Calculated properties

## C₄Cl₆ (space group C2/m, monoclinic)
DD-PBE0 results
calculated smallest direct gap: 7.807 eV

## Rb2AgCuTe2 (space group P-6m2), on the lattice of K2AgCuTe2
mBEEF results
hole mass (harmonic mean over directions): 0.185 m_e

## Li₇Mg₅Ni₄Ag₂ (space group Cm, monoclinic), +0.5% biaxial strain in the (001) plane
DFT-HSE06 results
calculated band gap: 0.0 eV

## HfZr2Pt4Bi4 (space group Ama2)
DFT-PBEsol results
remark: doubtful: the gap is so narrow that the bands may be inverted
hole mass (harmonic mean over directions): 0.361 m_e

## Co₂VSi₂ (space group I4/mmm, tetragonal), on the lattice of Co2ZrSi2
DFT-PBEsol results
magnetic moment: 0.2 μB per atom

## HfTaW₂Ge₂ (space group P4mm, tetragonal)
MS-B86bl results
formation energy: -0.2 eV per atom

## Zr₂N₂Te (space group Immm, orthorhombic)
SOGGA11 results
bulk modulus: 113 GPa

## Zr₂Ta₂NbCo (space group C2/m, monoclinic)
PBEsol+DMFT results
calculated band gap: 0.0 eV

## Zr₂BN (space group Cmcm, orthorhombic)
PET-OMat-S (machine-learned potential) results
bulk modulus: 196 GPa

## Ba3As2S8 (space group P-3m1)
PET-MAD-S 1.6+D3(BJ) (machine-learned potential) results
shear modulus (Hill average): 16.85 GPa
Young's modulus (Hill average): 43.70 GPa
elastic constant C11: 54.26 GPa
elastic constant C12: 29.90 GPa
elastic constant C13: 15.03 GPa
elastic constant C33: 98.08 GPa

## Cd₅Be₂S₆Se (space group R3m, rhombohedral)
DFT-r2SCAN results
electron effective mass: 0.21 electron masses

## V₁₀MnCuSi₄ (space group I4̄2m, tetragonal), at 10 GPa
PET-MAD-S 1.6 (machine-learned potential) results
volume: 12 Å³ per atom

## Mo₂ZrS₄Te₂ (space group P3̄m1, trigonal)
rev-vdW-DF2 results
formation energy: -0.8 eV per atom

## RbKZnTe (space group F4̄3m, cubic), on the lattice of RbKHgTe
DFT-PBEsol results
bulk modulus: 15 GPa

## PdAu₄Ag (space group F4̄3m, cubic)
SevenNet-l3i5 (machine-learned potential) results
lowest optical phonon at the zone centre (negative if imaginary): -42.52 cm⁻¹

## RbZn4P3 (space group R-3m)
PBEsol+D3(BJ) results
volume: 19 Å³ per atom
measured: RbZn4P3 (P4/mmm): volume = 20.74 Å³/atom (200 K, diffraction)

## CsLi2Cl3 (space group P-4m2)
DFT (LDA) results
calculated band gap: 5.3 eV

## Cd₄Hf₃SnO₁₂ (space group P1̄, triclinic), +3% uniaxial strain along [001]
DFT-PBEsol results
median energy of the optical transitions: 7.254 eV
energy relative to the unstrained cell: 7.835 meV/atom
uniaxial stress, positive in tension: 6.906 GPa

## NbCoGe (space group Pnma, orthorhombic), +1.5% uniaxial strain along [001]
vdW-DF2 results
density of states within about 0.4 eV of the Fermi level: 0.634 states/eV per atom

## TiBi2Sb (space group Cmc21)
DFT-PBEsol results
bulk modulus: 73 GPa

## LaMo₂SiGeC (space group P4mm, tetragonal)
r2SCAN+SOC results
calculated band gap: 0.0 eV

## Co3Ni2 (space group P4/mmm), +1.5% biaxial strain in the (110) plane
DFT-HSE06 results
density of states within about 0.2 eV of the Fermi level: 0.412 states/eV per atom
spin polarisation near the Fermi level: -50.68 %
largest spin moment on one atom: 2.132 μB

## NbV₂Se₄Te₂ (space group P3m1, trigonal), on the lattice of NbMo2Se4Te2
rev-vdW-DF2 results
density of states within about 0.2 eV of the Fermi level: 0.717 states/eV per atom
spin polarisation near the Fermi level: -23.33 %
largest spin moment on one atom: 0.907 μB

## CdSiN₂ (space group I4̄2d, tetragonal), -1.2% biaxial strain in the (001) plane
PET-MAD-S 1.6 (machine-learned potential) results
energy relative to the unstrained cell: 2.573 meV/atom
mean in-plane stress, positive in tension: -2.944 GPa